r2SCAN+U predicts that YCoW2O8 (P1) has a theoretical minimum direct band gap of 1.33 eV.
r2SCAN+rVV10 predicts that AgCd2GaSe2S2 (Fmm2) has a mean atomic volume of 24.7 Å³ per atom.
r2SCAN+rVV10 gives Ni4Al (P4/mmm) a mean atomic volume of 10.8 Å³ per atom.
r2SCAN meta-GGA predicts that Mn4C (Pm-3m) has a formation enthalpy of -0.08 eV per atom.
r2SCAN+rVV10 predicts that the (310) surface of HgCd3Te4 (P-43m) has a γ_surf of 0.44 J/m².
r2SCAN meta-GGA predicts that MnCoAl2 (I4/mmm) has a mean specific surface energy of the Wulff polyhedron of 1.804 J/m², a flatness of the crystal's equilibrium form of 1.02, a degree of elongation of the equilibrium particle shape of 1, a Wulff crystal sphericity of 0.93 and an energy of formation of a 5 nm nanocrystal of -0.169 eV per atom.
band alignment in G0W0 (on r2SCAN's bands) predicts that the (001) surface of Ca2PbSi3O9 (P-1) has an IP (G0W0) of 8.26 eV and a G0W0 electron affinity of the most stable surface of 1.22 eV.
r2SCAN+rVV10 gives Hg5Te4Se (I-4) a G-modulus of 13 GPa and an elastic modulus (E) of 36 GPa.
HSE06+D3 gives TmAlS3 (Ama2) (remark: 4f levels left out) a theoretical band gap of 3.22 eV.
r2SCAN meta-GGA gives θ-Ni2Si (P63/mmc) a mean atomic volume of 10.6 Å³ per atom. When it is measured, the volume is 10.22 Å³/atom (diffraction).
r2SCAN meta-GGA predicts that YMn2O5 (Pbam) has a formation enthalpy of -2.73 eV per atom.
r2SCAN+rVV10 gives a neutral Zn vacancy (V_Zn) in Sr2Zn2As3 (C2/m) a vacancy-induced Δμ_tot of 0.00 μ_B.
r2SCAN+U predicts that Ca8Fe5Al3O20 (P1) has a largest site-resolved magnetic moment of 3.93 μ_B, a μ_0M_s of 0.00 T and an energetic preference for ferromagnetism over the lowest-lying alternative ordering of -122 meV per magnetic atom.
a hybrid's calculation of manganese's light (HSE06 ΔSCF on r2SCAN+U's structure, scaled to measurement) gives CaSi2O5 (P-1) an Eem(Mn²⁺) of 2.303 eV.
r2SCAN meta-GGA predicts that Be in an interstitial position (Be_i) in 6H-Ba4Ta2O9 (P6_3/m) has a volume change on inserting one Be atom of -36.3 Å3 and a difference in total cell magnetic moment (with minus without one interstitial Be atom) of 0.00 μ_B.
r2SCAN meta-GGA predicts that Pd2PtP (Pnma) has a formation enthalpy of -0.44 eV per atom.